DFT results

| Formula | Space group | Case | measured | Theory | Remark | Result |
|---|---|---|---|---|---|---|
| Si4GeC3 | P-43m | -1% uniaxial strain along [111] | - | DFT (PBE) | doubtful | near-Fermi-level density of states (DOS, window half-width ≈ 0.2 eV) 0.109 states/eV per atom |
| LiCo6Ge3Si3 | P-6m2 | at 3 GPa | - | DFT (PBE) | - | a-axis lattice constant 4.955 angstrom; c lattice constant 7.456 angstrom; theoretical density 6.942 g cm⁻³; mean nearest-neighbour distance 2.360 angstrom; average nearest-neighbor distance at the 2-coordinate Li site 2.465 angstrom |
| Rb2CoF5 | C2/m, #12 | - | - | DFT (r2SCAN) | - | magnetic moment per atom 0.00 μB per atom |
| V2H (divanadium hydride) | C222, #21 | - | - | DFT (PBE) | without LO-TO splitting | highest Γ-point phonon frequency 1509 cm^-1 |
| BeCdZn6S8 | P-42m | - | - | DFT (r2SCAN) | - | calculated energy band gap 2.62 eV |
| Cd2SeTe | P3m1 | - | - | SevenNet-0 (machine-learned potential) | - | C44 9.33 GPa; Poisson's ratio (Voigt–Reuss–Hill average) 0.383; aggregate compressional wave velocity VP 2.997 km/s; shear sound speed (polycrystalline) 1.306 km/s; Debye temperature from elastic wave velocities 136.7 K |
| CaIn | Pm-3m, #221 | uniaxially strained by +1% along [111] | - | LAK | - | near-Fermi-level density of states (DOS, window half-width ≈ 0.2 eV) 0.432 states/eV per atom; average vF 9.789 10⁵ m/s |
| NaCuSnN2 | P-4m2 | - | - | DFT (PBEsol) | - | theoretical density 5.010 g cm⁻³; mean nearest-neighbour distance 2.240 angstrom; a-axis lattice constant 3.689 angstrom; c lattice constant 5.683 angstrom; average nearest-neighbor distance at the 4-coordinate Sn site 2.174 angstrom |
| GaVCGe | R3m | - | - | revPBE | - | near-Fermi-level density of states (DOS, window half-width ≈ 0.2 eV) 0.676 states/eV per atom; average vF 2.852 10⁵ m/s; spin polarisation in the vicinity of the Fermi level 30.79 %; largest atomic spin magnetic moment 0.406 μB |
| Ge2N2O | Cmc21 | -3.6% biaxial strain in the (100) plane | unstrained Ge2N2O (Cmc21): volume 13.68 Å³/atom (diffraction) | SevenNet-l3i5 (machine-learned potential) | - | mean atomic volume 13.4 Å3/atom |
| In8Te4Se3S | P3m1, #156 | - | - | PET-OMat-S+D3(BJ) (machine-learned potential) | - | B0 27 GPa |
| TiSiO4 (titanium orthosilicate) | P2, #3 | uniaxially strained by +0.75% along [010] | - | DFT (r2SCAN) | - | mean atomic volume 15.5 Å3/atom |